First-principles data

compound & symmetry & case & observed & theory & calculated band gap [eV] \\
\hline
hexagonal cuprous chromite & P6$_3$/mmc & - & CuCrO2 (R-3m): band gap 3.2 eV & HSE & 3.37 \\
cubic rubidium tetrathioarsenate & I$\bar{4}$3m & - & - & HSE & 3.40 \\
monoclinic lithium protactinium sulfide Li$_3$PaS$_4$ & P2/c & - & - & HSE & 2.78 \\
rhombohedral AlSiTe & R$\bar{3}$m & - & - & HSE & 1.46 \\
cubic CsSrCl3 & Pm-3m & - & - & HSE & 6.41 \\
full-Heusler Sr$_2$AuBi & - & - & - & HSE & 0.65 \\
orthorhombic CuPS & Pbcn & - & - & HSE & 1.59 \\
triclinic Ca$_2$TiSnSi$_2$O$_{10}$ & P$\bar{1}$ & - & - & HSE & 5.08 \\
AuInSe2 & I-42m & - & - & HSEsol & 2.45 \\
andalusite-type Al$_2$GeO$_5$ & - & - & - & GW (G0W0 from r²SCAN) & 7.18 \\
cubic spinel zinc indate & - & - & - & DD-r²SCANH with spin-orbit coupling & 3.92 \\
hexagonal vanadium ruthenium antimonide VRuSb & P6$_3$/mmc & spin polarisation off & - & r²SCAN & 0.00 \\
Mg2HgZnS4 & I-42m & - & - & HSE & 2.83 \\
beta-SbO2 & C2/c & - & SbO2 (Pna21): band gap 3.26 eV (powder, UV-vis absorption at room temperature) & r²SCAN & 2.82 \\
monoclinic Fe$_3$(SO$_4$)$_4$·2H$_2$O & P2$_1$/c & - & - & r²SCAN+U & 0.61 \\
monoclinic tin(II) monofluorophosphate & P2$_1$/c & - & - & G0W0 with spin-orbit coupling & 6.05 \\